| formula | symmetry | case | functional | remark | result | experiment |
|---|---|---|---|---|---|---|
| Al₂Ni₃Ti | No. 164 | (112̄0) slab, 4.1 Å film | PET-OMat-S (machine-learned potential) | - | surface energy per unit area 1.64 J/m^2 | - |
| ordered InP₀.₅Sb₀.₅ | No. 160 | (112̄0) slab, 4.4 Å film | PBEsol | - | mean nearest-neighbor separation 2.570 Å; z_max − z_min of the slab's atomic positions 3.164 Å; min. internuclear distance 2.491 Å | - |
| cubic CdTe | - | - | PET-OMat-S+D3(BJ) (machine-learned potential) | - | mean atomic volume 34.7 Å^3/atom | volume 34.01 Å³/atom (diffraction) |
| orthorhombic MgSiN2 | Pna21 | (010) surface, 13.0 Å film | HSE06@PBE | - | theoretical minimum direct energy gap 4.473 eV | MgSiN2 (Pna21): smallest direct gap 6.35 eV (film, optical transmittance) |
| Sn2Si5Ge7 | Imm2 | neutral Sn-on-Si antisite (site 1 of 3), 28-atom cell | LDA | - | theoretical energy of the lowest unoccupied state relative to the highest occupied state 0.106 eV | - |
| CaHfS3 | R32 | - | PBE | - | G_Hill 27.54 GPa; Young's modulus E in the Hill approximation 72.90 GPa; second-order elastic constant C11 100.9 GPa; second-order elastic constant C12 55.50 GPa; second-order elastic constant C13 49.99 GPa; second-order elastic constant C33 106.6 GPa | - |
| CHf | No. 71 | - | LDA | - | density of states within about 0.4 eV of the Fermi energy 0.149 states/eV per atom | - |
| body-centered cubic V | - | (110) slab, 6.4 Å film | PBE | - | mean nearest-neighbor separation 2.528 Å; z_max − z_min of the slab's atomic positions 4.072 Å; min. internuclear distance 2.528 Å | - |
| AlIn3 | Pm-3m | - | r²SCAN | doubtful: it includes the strain energy of another functional's geometry | heat of formation 0.16 eV per atom | - |
| ordered InSe₀.₈₇₅S₀.₁₂₅ | No. 6 | cadmium-on-indium substitution (CdIn) (site 4 of 8), 6.25% Cd | PBE+D3(BJ) | - | theoretical max. energy gap near E_F 0.214 eV; theoretical energy of the lowest unoccupied state relative to the highest occupied state 0.000 eV | - |
| ZrTi3O8 | Pm | Nb substituting for Ti (site 3 of 3), 1 in 6 | optB88-vdW | doubtful: it includes the strain energy of another functional's geometry | substitution energy 1.69 eV | - |
| FeSe | P4/nmm | sheet, 3 layers | rev-vdW-DF2 | doubtful | energy of cleavage 0.39 J/m^2 | - |
| fcc Ti | - | (110) slab, 8.6 Å film | r²SCAN | - | density of states within about 0.2 eV of the Fermi energy 1.209 states/eV per atom | - |
| Zr2NiZnGe2 | Immm | (010) surface, 5.7 Å film | PBEsol | - | work function 4.20 eV | - |
| AlGa5As4Sb2 | P1 | - | r²SCAN+D3(BJ) | doubtful: it includes the strain energy of another functional's geometry | energy relative to the composition-weighted average of Al₃As₂Sb and Ga₃As₂Sb in their Imm2 forms -0.496 meV/atom | - |
| Cl₃CsNi | No. 194 | (112̄0) slab, 7.1 Å film | PBEsol | - | mean nearest-neighbor separation 2.554 Å; z_max − z_min of the slab's atomic positions 6.423 Å; min. internuclear distance 2.307 Å | - |
| BaHfTe₃ | No. 62 | (100) slab, 4.0 Å film | PBEsol | - | surface energy per unit area 0.68 J/m^2 | - |
| Sn4TeSe3 | Pm-3m | - | PET-MAD-S 1.6 (machine-learned potential) | - | compression modulus 46 GPa | - |
| ordered Zr₀.₂Ti₀.₈N | No. 12 | (100) slab, 17.5 Å film | r²SCAN | - | theoretical VBM–CBM gap 0.00 eV | - |
| BaTiSi3O9 | P-6c2 | neutral O vacancy (2-fold site), 28-atom cell | HSE06 | - | theoretical max. energy gap near E_F 3.943 eV; theoretical energy of the lowest unoccupied state relative to the highest occupied state 3.943 eV | - |
| FePd | R-3m | (11-20) surface, 5.4 Å film | MACE-MPA-0 (machine-learned potential) | - | surface energy per unit area 1.65 J/m^2 | - |
| AsI₆La | No. 146 | - | LDA | doubtful: it includes the strain energy of another functional's geometry | energy relative to the composition-weighted average of LaI₃ and AsI₃ in their R3̄ forms 18.11 meV/atom | - |
| Se₄SnTi | No. 74 | - | r²SCAN | - | density of states within about 0.4 eV of the Fermi energy 0.259 states/eV per atom | - |
| Pt4SiGe3 | Pm | - | PBE | - | density of states within about 0.4 eV of the Fermi energy 0.280 states/eV per atom; energy relative to the composition-weighted average of PtSi and PtGe in their Pnma forms 3.347 meV/atom | - |